With PET-MAD-S 1.6 (machine-learned potential), we obtain for BaPbTi2O6 (Imm2) (-1% biaxial strain in the (001) plane) a volume per atom of 13 Å³ per atom.
With r2SCAN meta-GGA, we obtain for bcc Nb a volume per atom of 18 Å³ per atom. In the lab, Nb (Im-3m) shows a volume of 18.56 Å³/atom (diffraction).